First-principles data

orthorhombic Ag2Sc2TeSe3 (space group Fmm2) | HSE06 | calculated direct gap Eg,dir: 2.127 eV
Ga2SeS, sheet, +0.5% biaxial strain in its plane | RPBE | CBM effective mass: 0.19 m0
orthorhombic germanium(IV) oxide (space group C222_1), -2% biaxial strain in the (001) plane | PBEsol | CBM effective mass: 0.47 m0
monoclinic Ga3AlO6 (space group Cm), +1.2% uniaxial strain along [100] | GFN1-xTB (tight binding) | atomic volume: 11.1 Å³/atom
orthorhombic WMo (space group Cmmm) | LAK | frequency of the lowest Γ-point optical mode (negative values denote imaginary frequencies): 118.1 1/cm
tetragonal Ba2BiTaO6 (space group I4/m), +2.4% uniaxial strain along [001], other dimensions held | r²SCAN (remark: without LO-TO splitting) | ω_max(Γ): 753 1/cm
M'-yttrium orthotantalate | HSE06@PBE | calculated energy gap: 5.93 eV; vs expt.: band gap 5.1 eV (powder, absorption edge and luminescence excitation)
cadmium(II) telluride | r²SCAN | calculated energy gap: 1.17 eV; vs expt.: band gap 1.45 eV (cubic)
rhombohedral InGa3O6 (space group R-3), R-3 order with 50% unlike pairs | PBEsol | ΔE vs. R3 order: 8.911 meV atom⁻¹
orthorhombic AuAgHg2 (space group Pmm2) | optB88-vdW (remark: doubtful: it includes the strain energy of another functional's geometry) | heat of formation: 0.13 eV/atom
rhombohedral AgLiTaNbO6 (space group R3), -2% uniaxial strain along [0001] | PBE | energy relative to the unstrained structure: 2.596 meV atom⁻¹ | longitudinal stress in uniaxial tension (+) or compression (−): -3.247 GPa
10H-SiC (space group P3m1), +2% uniaxial strain along [0001] | Vashishta (force field) | energy relative to the unstrained structure: 4.618 meV atom⁻¹ | longitudinal stress in uniaxial tension (+) or compression (−): 7.111 GPa
NaAgClBr (space group R3m) | PBE+SOC | calculated direct gap Eg,dir: 2.200 eV
Zn5S2SeTe2 (space group I-4m2) | PBE (remark: doubtful) | εs: 11.4
orthorhombic indium(II) telluride (space group Immm) | PET-OMAD-S (machine-learned potential) | θD from elastic constants: 189.9 K; vs expt.: InTe (I4/mcm): Debye temperature 169 K (single crystal, calorimetric, T^3 term of the specific heat)
rhombohedral rubidium germanium triiodide (space group R3m) | PBEsol (remark: doubtful: the gap is so narrow that the bands may be inverted) | orientationally averaged effective hole mass (harmonic average): 0.031 m0